First-principles data

formula, symmetry, system, method, remark, result, measured
WS (tungsten monosulfide), "P6̄m2, hexagonal", -, r2SCAN-L, -, V/N 14.6 Å³ per atom, -
HfAg, "P4/nmm, tetragonal", -, DFT-LDA, -, density of states within about 0.2 eV of the Fermi energy 0.495 states/eV per atom; mean Fermi velocity ⟨vF⟩ 5.044 10⁵ m/s, -
SrMnCoP₂, "I4̄m2, tetragonal", -, DFT (PBEsol), -, theoretical energy gap 0.00 eV, -
heazlewoodite (nickel subsulfide), -, -, MACE-MPA-0 (machine-learned potential), -, V/N 13.4 Å³ per atom, volume 13.60 Å³/atom (diffraction)
RbNaHgF6, P312, on the lattice of CsNaHgF6, r2SCAN meta-GGA, -, average nearest-neighbour interatomic distance 2.208 angstrom; mean bond length between the Rb site and its 6 nearest neighbours 2.944 angstrom, -
D019 WIr3, P63/mmc, -, r2SCAN+rVV10, doubtful: it includes the strain energy of another functional's geometry, E_form -0.36 eV atom⁻¹, -
Cr2O, P-3m1, on the lattice of V2O, r2SCAN+SOC, -, magnetic moment 1.45 μ_B/atom, -
KNaZrCl₆, "I4̄, tetragonal", -, MS-PBEl, doubtful: it relaxed to a cell whose proportions differ from the given one's by over 8%, me* 3.05 mₑ, -
IrSnTe, "P2₁/c, monoclinic", -3% biaxial strain in the (001) plane, HSE06 hybrid DFT, -, theoretical energy gap 0.42 eV, -
Ti₃GaN₂, "P6₃/mmc, hexagonal", -, r2SCAN meta-GGA, -, 300 K lattice-scattering resistivity in the basal plane 82.75 micro-ohm cm; ρph(300 K) along c 87.89 micro-ohm cm; electron-phonon coupling constant λ 0.635; average distance an electron travels between collisions at 300 K 2.612 nm, -
Zr3Au2Ga, P4/mmm, -, DFT (PBEsol), -, V/N 18.6 Å³ per atom, -
HfNbFe, "Imma, orthorhombic", -, LAK, -, density of states within about 0.2 eV of the Fermi energy 0.740 states/eV per atom, -
HfTaWMo, "Pmmm, orthorhombic", on the lattice of TiTaWMo, HSE06 hybrid DFT, -, theoretical energy gap 0.00 eV, -
Heusler ZrPd2Al, Fm-3m, -, HSE06 hybrid DFT, -, mean Fermi velocity ⟨vF⟩ 4.937 10⁵ m/s, -
Ti₅Mo₄Al, "P4/mmm, tetragonal", -, MACE-MPA-0 (machine-learned potential), -, V/N 16.0 Å³ per atom, -
MnGa2O4, P-3m1, -, PBEsol+DMFT, not the ground state, largest persistent d-electron local moment in the paramagnet 4.823 Bohr magnetons; maximum short-time (τ = 0) d-shell moment 4.840 Bohr magnetons, -
NaAlH₂, "Cmcm, orthorhombic", -, DFT (PBEsol), -, E_form -0.10 eV atom⁻¹, -
Y₆InBiC₂, "Fm3̄m, cubic", -, SCAN, -, density of states within about 0.4 eV of the Fermi energy 0.439 states/eV per atom, -
RhAsO4, Cmmm, -, DFT (PBEsol), -, V/N 10.0 Å³ per atom, -
Hg₂Zn₃S₂Te₃, "Imm2, orthorhombic", +1% uniaxial strain along [100], r2SCAN meta-GGA, -, V/N 27.3 Å³ per atom, -
ZrNbSi, "Ima2, orthorhombic", on the lattice of ZrWSi, r2SCAN meta-GGA, -, density of states within about 0.2 eV of the Fermi energy 0.540 states/eV per atom; intraband plasma frequency ωp (isotropic average) 4.004 eV; ρ × λ (directional average) 14.00 10⁻¹⁶ Ω m², -
TiMo₂Pt, "Ama2, orthorhombic", -, r2SCAN meta-GGA, -, V/N 15.5 Å³ per atom, -
MnO, P63mc, on the lattice of CdO, HSE06 hybrid DFT, -, maximum local spin moment 4.460 Bohr magnetons, "unstrained MnO (rock-salt, Fm-3m): ordered moment 4.7 μB (for Mn)"
La₂Rh₂Ag, "P2/m, monoclinic", -, PET-MAD-S 1.6 (machine-learned potential), -, V/N 23.3 Å³ per atom, -